Calculated properties

Q: What does r²SCAN+rVV10 shifted to the HSE06 gap give for monoclinic indium monoselenide?
A: The n<sub>∞</sub> is 3.10, the clamped-ion dielectric permittivity ε(∞) is 9.61, the index of refraction at 589 nm is 3.70, the zero-frequency electronic birefringence Δn(0) is 0.474, the 589 nm birefringence is 1.000 and the direct absorption onset at α = 1 μm⁻¹ is 1.89 eV.
In experiments on InSe (layered, R3m), the electronic permittivity is 7 (along c, reflectivity).

Task: estimate the r2SCAN meta-GGA result for Y<sub>2</sub>ZrPt<sub>2</sub> intermetallic (P4/mbm, No. 127).
Answer: formation energy from the elements -1.0 eV/atom

Q: What does r2SCAN meta-GGA give for LaY2Pd4Ga2 (C2/m)?
A: The 4d-projected electron count per Pd site in the occupied bands is 9.2, the occupied Pd 4d band center relative to the Fermi level is -3.56 eV, the 4s-projected electron count per Ga site in the occupied bands is 1.2, the occupied Ga 4s band center relative to the Fermi level is -6.80 eV, the 4p-projected electron count per Ga site in the occupied bands is 2.3 and the occupied Ga 4p band center relative to the Fermi level is -2.62 eV.

Task: estimate the r2SCAN meta-GGA result for pyrite-type SiAs2 (Pa-3).
Answer: ratio of absorption cross-section to particle volume for a small sphere suspended in water at wavelengths of 400 to 700 nm 6.4 μm²/μm³ and ratio of absorption cross-section to particle volume for a small sphere suspended in water at wavelengths of 700 to 1350 nm 2.9 μm²/μm³

Q: What does r2SCAN meta-GGA give for PbZnIn<sub>2</sub>O<sub>6</sub> (lead zinc indium oxide) (R3, No. 146)?
A: The nearest-neighbour bond length d(Zn–O) is 2.04 Å, the nearest-neighbour bond length d(In–O) is 2.13 Å and the nearest-neighbour bond length d(Pb–O) is 2.13 Å.

Q: What does r2SCAN meta-GGA give for YSb<sub>3</sub>O<sub>9</sub> (Cmcm, No. 63)?
A: The shear modulus is 55.4 GPa, the E-modulus is 148 GPa, the Poisson's coefficient ν is 0.34, the ρ is 6.03 g cm⁻³, the modulus of hydrostatic compression is 152 GPa and the A<sub>U</sub> is 5.9.

Q: What does r2SCAN meta-GGA give for Zr<sub>2</sub>Pd<sub>4</sub>Pt<sub>3</sub> intermetallic (C2/m, No. 12)?
A: The mean atomic volume is 16 Å³/atom.

Task: estimate the r2SCAN meta-GGA result for AmAlTeO<sub>6</sub> (P-31c, No. 163).
Answer: absolute local spin moment on Am including SOC 5.33 Bohr magnetons and net spin magnetisation including spin-orbit coupling 5.85 μB per formula unit

Q: What does r²SCAN+rVV10 give for KHg<sub>2</sub>ScCl<sub>8</sub> (potassium mercury scandium chloride) (P-1, No. 2)?
A: The absolute value of eQV_zz/h at the scandium nucleus is 25.0 MHz and the highest-frequency Sc NQR line is 5.21 MHz.

Task: estimate the r2SCAN meta-GGA result for K<sub>3</sub>Y<sub>2</sub>TiS<sub>6</sub> (potassium yttrium titanium sulfide) (C2/m, No. 12).
Answer: E<sub>hull</sub> 41 meV/atom, crystal binding energy relative to isolated atoms 4.73 eV/atom and ρ 3.03 g cm⁻³

Q: What does r2SCAN meta-GGA give for PdZnInGa (I4mm)?
A: The principal component of the electric field gradient at the gallium site is -3.33 ×10²¹ V/m², the electric field gradient asymmetry η at the gallium nucleus is 0.00, the absolute value of eQV_zz/h at the gallium nucleus is 13.8 MHz and the highest-frequency Ga NQR line is 6.88 MHz.

Q: What does r²SCAN+rVV10 give for Ag4Br2Cl5 (P-1)?
A: The plasma energy ħω_p is 2.02 eV, the √⟨v_F²⟩ is 3.04 ×10⁵ m/s, the resistivity–mean free path product (ρλ) is 42.2 ×10⁻¹⁶ Ω m², the min. plasma freq. is 0.71 eV, the largest principal plasma frequency is 3.33 eV and the resistivity–mean free path product along the best axis is 16.9 ×10⁻¹⁶ Ω m².

Q: What does r²SCAN+rVV10 give for C<sub>16</sub>H<sub>10</sub>Cu<sub>3</sub>N<sub>7</sub>S<sub>3</sub> (P1, No. 1)?
A: The incompressibility is 16 GPa.

Q: What does r2SCAN meta-GGA give for Ag<sub>2</sub>AuZn<sub>4</sub> intermetallic (Cmmm, No. 65)?
A: The principal component of the electric field gradient at the silver site is -2.05 ×10²¹ V/m² and the electric field gradient asymmetry η at the silver nucleus is 0.79.

Task: estimate the r2SCAN meta-GGA result for Mg<sub>4</sub>MnRh<sub>5</sub> intermetallic (P4/mmm, No. 123).
Answer: total magnetic moment per atom 0.0 μB per atom

Q: What does r2SCAN meta-GGA give for Ag<sub>2</sub>B<sub>4</sub>O<sub>7</sub> (P-1, No. 2)?
A: The average Bader volume of Ag is 19.4 Å3, the average Bader volume of B is 1.4 Å3 and the average Bader volume of O is 13.2 Å3.

Task: estimate the r2SCAN meta-GGA result for Y<sub>3</sub>Fe<sub>2</sub>Ir<sub>4</sub> intermetallic (P-1, No. 2).
Answer: plasma energy ħω_p 2.51 eV, √⟨v_F²⟩ 2.68 ×10⁵ m/s, resistivity–mean free path product (ρλ) 23.1 ×10⁻¹⁶ Ω m², min. plasma freq. 2.06 eV, largest principal plasma frequency 2.87 eV and resistivity–mean free path product along the best axis 19.1 ×10⁻¹⁶ Ω m²

Task: estimate the r²SCAN+rVV10 result for C<sub>15</sub>H<sub>10</sub>N<sub>4</sub>O<sub>2</sub> (P-1, No. 2).
Answer: E<sub>hull</sub> 254 meV/atom, crystal binding energy relative to isolated atoms 5.36 eV/atom and ρ 1.54 g cm⁻³

Task: estimate the r²SCAN+rVV10 result for C10H8BrNO3 (P21).
Answer: absolute value of eQV_zz/h at the bromine nucleus 591 MHz and highest-frequency Br NQR line 296 MHz

Q: What does r²SCAN+rVV10 give for Cs2CdO2 (C2/m)?
A: The nearest-neighbour bond length d(Cd–O) is 2.01 Å and the nearest-neighbour bond length d(Cs–O) is 2.83 Å.

Task: estimate the r2SCAN meta-GGA result for Ca4AgAu2 (Cm).
Answer: formation energy from the elements -0.6 eV/atom

Q: What does HSE06 hybrid DFT give for TlAcSe<sub>2</sub>O<sub>6</sub> (R-3, No. 148)?
A: The calculated E<sub>g</sub> (direct) is 5.03 eV, the calculated band gap including spin-orbit coupling is 4.67 eV and the calculated minimum direct band gap with spin-orbit coupling is 4.75 eV.

Q: What does r²SCAN+U+rVV10 give for Fr<sub>3</sub>Mn<sub>2</sub>Br<sub>7</sub> (francium manganese bromide) (I4/mmm, No. 139)?
A: The E<sub>hull</sub> is 20 meV/atom, the ρ is 5.30 g cm⁻³ and the formation enthalpy with spin-orbit coupling is -1.661 eV/atom.

Q: What does r2SCAN meta-GGA give for Nb<sub>3</sub>V<sub>3</sub>Sb<sub>2</sub> (niobium vanadium antimonide) (Pmm2, No. 25)?
A: The unscreened free-carrier plasma energy ħω_p is 2.16 eV, the lowest plasmon excitation energy is 20.17 eV, the solar-weighted absorptance of an optically thick sample is 39 %, the luminous transmittance of a 10 nm thick film is 15 %, the bandwidth of hyperbolic dispersion is 0.00 eV and the average interband ε₂ between 800 and 2500 nm is 50.